Simulation summary

| Formula | Space group | Method | Peak proportion of atoms other than oxygen and hydrogen passing into solution or the gas phase in the −0.7 to 0.7 V window at pH 1 [%] | Volume of O-bearing solid corrosion products normalised to the parent volume where the parent is least stable in the −0.7 to 0.7 V window at pH 1 | Maximum Pourbaix decomposition energy at pH 1 from −0.7 to 0.7 V [eV atom⁻¹] |
|---|---|---|---|---|---|
| Bi2TeSe2 | P3m1 | a Pourbaix diagram (r2SCAN+rVV10, with tabulated energies of ions and oxides) | 100 | 0.0 | 0.59 |